DFT results

Sc4Fe2Si3B [Cm]
functional: r²SCAN
calculated energy band gap: 0.00 eV

Mg(SO<sub>3</sub>F)<sub>2</sub>·2H<sub>2</sub>O [P2<sub>1</sub>/c]
functional: DD-r2SCANH
calculated energy band gap: 11.17 eV

SrGa<sub>2</sub>S<sub>4</sub> (strontium thiogallate) [Fddd]
functional: HSE06
calculated energy band gap: 3.99 eV
experimental value: band gap = 4.4 eV (orthorhombic)

LiLuSiO4 [Pbcn]
functional: an optimally tuned hybrid with spin-orbit coupling
calculated energy band gap: 8.50 eV

CaGa3N3 [R3m]
functional: HSE06
calculated energy band gap: 2.46 eV

ThCa<sub>2</sub>Br<sub>6</sub> [P3m1]
functional: HSE06
calculated energy band gap: 0.83 eV

rock-salt strontium sulfide
functional: DD-RSH-CAM with spin-orbit coupling
calculated energy band gap: 4.25 eV
experimental value: band gap = 4.1 eV

BaAg<sub>2</sub>SiO<sub>4</sub> [I-42m]
functional: HSE06
calculated energy band gap: 2.07 eV

Rb2PtI5 [P4/mmm]
functional: r2SCAN+rVV10
calculated energy band gap: 0.20 eV

KI<sub>3</sub> (potassium triiodide) [P4/mmm]
functional: HSE06
calculated energy band gap: 1.52 eV

CuYCa<sub>2</sub>S<sub>4</sub> [C2/m]
functional: HSE06
calculated energy band gap: 1.83 eV

Mn<sub>2</sub>LaCa<sub>2</sub>O<sub>7</sub> [I4mm]
functional: r2SCAN+U
calculated energy band gap: 0.00 eV